crystal	space group	case	functional	remark	calculated minimum direct band gap [eV]	experiment
O3-NaCoO2	R-3m, rhombohedral	+2.4% uniaxial strain along [1-100]	HSE06	-	4.183	-
montroydite (HgO)	Pnma, orthorhombic	+2.25% shear strain between [001] and [100]	PBE+D3(BJ)	doubtful	1.479	-
hexagonal SnC	P6_3mc, hexagonal	at 12 GPa	LDA (VWN)	-	1.330	-
WZ InP	-	-	vdW-DF-C09	-	0.559	InP (P63mc): band gap = 1.42 eV (nanostructure, 300 K, photoluminescence)